First-principles data

compound & space group & system & theory & remark & result & experimental value \\
\hline
Pd$_3$Sc$_2$Y & P4/mmm & biaxial ε$_∥$ = +1.6%, (001) plane & DFT (PBEsol) & doubtful & elastic strain energy 5.604 meV per atom & - \\
alpha-O & C2/m & +2% uniaxial strain along [010] & HSE06+D3 & - & calculated density 1.396 g cm⁻³; shortest O nearest-neighbour distance 1.209 Å; longest O–neighbour distance in the first coordination sphere 1.209 Å; mean ε$_{trans}$ -0.612 % & unstrained O2 (α, C2/m): density 1.53 g/cm³ (crystallographic) \\
Mg3BN3 & P4/mmm & -2% biaxial strain in the (001) plane & DFT (PBEsol) & - & calculated E$_g$^dir 0.543 eV & - \\
Fe5Pt4Co & P4/mmm & - & WC & - & magnetic moment 1.78 μB per atom & - \\
IrMnTiGe & F$\bar{4}$3m & - & MACE-MPA-0+D3(BJ) (machine-learned potential) & without LO-TO splitting & top zone-centre optical mode 270 cm-1 & - \\
AlIn$_2$N$_2$As & P3m1 & - & DFT (r2SCAN) & - & calculated density 5.775 g cm⁻³; mean NN distance 2.115 Å; a 3.222 Å; c-axis lattice parameter 23.00 Å; average nearest-neighbor distance at the 4-coordinate N site 2.038 Å & - \\
K$_2$CsF$_3$ & P$\bar{3}$m1 & - & PET-MAD-S 1.6+D3(BJ) (machine-learned potential) & - & C44 21.46 GPa; Poisson's ratio from the Hill-averaged bulk and shear moduli 0.304; speed of sound (longitudinal, polycrystalline) 3.882 km/s; transverse elastic wave velocity in the polycrystal 2.061 km/s; elastic Debye temperature θ$_D$ 248.5 K & - \\
SnTe & P6$_3$/mmc & at the lattice parameters of PbTe & DFT (PBEsol) & - & electronic DOS in a window of about ±0.2 eV centered on the Fermi energy 0.168 states/eV per atom; average v$_F$ 5.482 10⁵ m/s; G$_{VRH}$ 18.32 GPa; E$_{VRH}$ 46.20 GPa; C11 44.28 GPa; C12 18.65 GPa & unstrained SnTe (Fm-3m): shear modulus 20.8 GPa (isotropic average of measured elastic constants), Young's modulus 51.2 GPa (ultrasonic pulse echo) \\